Calculated properties

Compound  Symmetry  System  Theory  Remark  Result
orthorhombic Ti3Mo  Immm  (105) surface plane  r2SCAN  -  surface energy 2.23 J/m2
calcite-type TmBO3  -  -  HSE06  4f levels left out  calculated band gap 7.10 eV
tetragonal LiThSb2  I4/mmm  (105) surface plane  r2SCAN+rVV10  -  surface energy 0.88 J/m2
K3SnBi2  Cmcm  -  r2SCAN+rVV10  -  volume 32.7 Å³/atom
tetragonal LiCaAg2SnBi  P-4m2  -  r2SCAN  -  width of the hyperbolic range of photon energy 0.00 eV; chroma C* 21; lightness L* 57; redness a* 16; yellowness b* -14; least plasma energy over polarisations 3.38 eV
Pt2CrSe2  P2/c  -  r2SCAN+rVV10  -  volume 19.9 Å³/atom
tetragonal LiCdIn3As4  P-4m2  -  r2SCAN+rVV10  -  density 5.51 g/cm³; cohesive energy 2.97 eV/atom; states at Fermi level 0.001 per eV per atom
monoclinic Li2GeSe3  Cc  -  HSE06  -  calculated least direct gap 2.68 eV; calculated band gap with spin-orbit coupling 2.58 eV
triclinic Sc4Zr3O12  P-1  -  HSE06  -  calculated least direct gap 5.87 eV; calculated band gap with spin-orbit coupling 5.82 eV
Li3CdZn2In3As3P3  Pmm2  -  r2SCAN, without spin-orbit coupling, averaged at 300 K  -  mean hole mass 0.24 mₑ
cubic ZrNb3N3  Pm-3m  -  PBEsol  -  volume 12.1 Å³/atom
orthorhombic W3NiB3  Cmcm  -  r2SCAN  -  density 14.85 g/cm³; energy above competing phases -8 meV/atom; cohesive energy 7.17 eV/atom; states at Fermi level 0.28 per eV per atom
monoclinic Pd3CuZn5  C2/m  pH: 5  a Pourbaix diagram (r2SCAN, with tabulated energies of ions and oxides)  -  driving force to decompose in water at pH 5 and 0.7 V 1.13 eV per atom; share of its atoms other than O and H that dissolve or leave as gas at pH 5 and 0.7 V 67 %; volume of the solids with oxygen that it turns into at pH 5 and 0.7 V, over its own 0.0
rhombohedral Zr6AlO  R-3  -  r2SCAN  -  spread of the superconducting gap over the Fermi surface in r2SCAN, with any correction for spin-orbit coupling 45 %; London penetration depth without defects in r2SCAN, with any correction for spin-orbit coupling 98 nm; coherence length without defects in r2SCAN, with any correction for spin-orbit coupling 74 nm; product of λ and the phonons' mean square energy in r2SCAN, with any correction for spin-orbit coupling 221 meV²; logarithmic mean energy of the phonons that couple in r2SCAN, with any correction for spin-orbit coupling 15.8 meV
Ag2Mg2CdTe4  P-3m1  -  r2SCAN+rVV10  -  formation energy -0.53 eV/atom
monoclinic NaNO  P21/c  -  r2SCAN+rVV10  -  volume 11.3 Å³/atom
SrCuScTe3  Cmcm  -  HSE06  -  calculated band gap 0.92 eV
eakerite (Ca2Al2SnSi6O18(OH)2·2H2O)  -  -  r2SCAN  -  free path beyond which half of the heat is carried at 300 K by the Boltzmann equation in r2SCAN 27.3 nm; share of the heat-carrying phonons' scattering that is by four-phonon collisions at 300 K by the Boltzmann equation in r2SCAN 15.0 %
tetragonal Be6SiS8  P-42m  temperature: 300, mass of: Si, mass: 216.0  Boltzmann equation in PET-MAD, on a structure that the potential relaxed and DFT didn't, with Si's mass set to 216  -  mean lattice thermal conductivity at 300 K by the Boltzmann equation in a learned potential, with one element's mass changed 27.65 W/(m K); lattice thermal conductivity in its best direction at 300 K by the Boltzmann equation in a learned potential, with one element's mass changed 31.09 W/(m K); lattice thermal conductivity in its worst direction at 300 K by the Boltzmann equation in a learned potential, with one element's mass changed 20.77 W/(m K); ratio of the best direction's lattice thermal conductivity to the worst's at 300 K by the Boltzmann equation in a learned potential, with one element's mass changed 1.50; mean lattice thermal conductivity with one isotope of each element at 300 K by the Boltzmann equation in a learned potential, with one element's mass changed 29.37 W/(m K); mean width of the phonons, as a share of their frequency, at 300 K by the Boltzmann equation in a learned potential, with one element's mass changed 0.43 %
Gd2CoIrB4  Pmn21  -  r2SCAN+rVV10  -  shear modulus 114 GPa; Young's modulus 280 GPa
monoclinic Pt2TiO6  C2/m  -  r2SCAN+U  -  density 8.79 g/cm³; energy above competing phases 35 meV/atom
cubic CaPd6CdC  F-43m  -  r2SCAN  -  magnetic moment 0.00 μB/atom
trigonal ScZr4B4C3  P-3m1  -  r2SCAN, quasi-harmonic to first order  -  mean linear thermal expansion at 300 K by r2SCAN 5.7 10⁻⁶/K; mean linear thermal expansion from 300 to 1000 K by r2SCAN 7.1 10⁻⁶/K; mean Grüneisen parameter at 300 K by r2SCAN 1.41; thermal pressure coefficient at 300 K by r2SCAN 3.56 MPa/K
Nb2Zn5Al  P4/mmm  -  r2SCAN  -  magnetic moment 0.00 μB/atom
Mg3Ta3Au4  P4/mmm  -  r2SCAN  -  magnetic moment 0.00 μB/atom
orthorhombic NaCa2AlSe4  Pmn21  -  r2SCAN  -  static dielectric constant 10.9
DyTaN2  P63/mmc  (10-12) surface  r2SCAN  -  work function 3.47 eV
orthorhombic Zr2NbAl  Cmcm  -  r2SCAN, at 300 K with vibrations  -  volume at 300 K with vibrations by r2SCAN 19.97 Å³ per atom
CsYO2  P63/mmc  -  r2SCAN0  -  calculated least direct gap 5.56 eV; density 5.78 g/cm³; energy above competing phases -47 meV/atom
cubic TlIn3P4  P-43m  (100) surface plane  r2SCAN+rVV10  -  surface energy 0.87 J/m2
rhombohedral RbNaScMoO4  R3m  temperature: 300, mass of: Sc, mass: 96.0  Boltzmann equation in PET-OMat, on a structure that the potential relaxed and DFT didn't, with Sc's mass set to 96  -  mean lattice thermal conductivity at 300 K by the Boltzmann equation in a learned potential, with one element's mass changed 6.67 W/(m K); lattice thermal conductivity in its best direction at 300 K by the Boltzmann equation in a learned potential, with one element's mass changed 8.70 W/(m K); lattice thermal conductivity in its worst direction at 300 K by the Boltzmann equation in a learned potential, with one element's mass changed 2.62 W/(m K); ratio of the best direction's lattice thermal conductivity to the worst's at 300 K by the Boltzmann equation in a learned potential, with one element's mass changed 3.32; mean lattice thermal conductivity with one isotope of each element at 300 K by the Boltzmann equation in a learned potential, with one element's mass changed 6.81 W/(m K); mean width of the phonons, as a share of their frequency, at 300 K by the Boltzmann equation in a learned potential, with one element's mass changed 2.57 %
monoclinic Cs3RbSnO4  P21/c  -  HSE06  -  calculated least direct gap 3.93 eV; calculated band gap with spin-orbit coupling 3.93 eV